Calculated properties

We ran DFT-HSE06 on a Te dopant on a Se site (site 1 of 3) in SnSSe [Cm] (1 in 9) and found that its computed widest DOS gap near the Fermi level EF is 1.508 eV and its computed HOMO-LUMO energy gap ΔEHL is 1.508 eV. Experiment gives SnSSe (alloy, P-3m1) a band gap of 1.59 eV (nanostructure, diffuse reflectance).

When Ga substituting for Pb (next to 3 S and 3 Te) in Pb3SSeTe [P3m1] (1 in 12) is calculated with r²SCAN+rVV10, the computed widest DOS gap near the Fermi level EF is 0.264 eV and the computed HOMO-LUMO energy gap ΔEHL is 0.000 eV.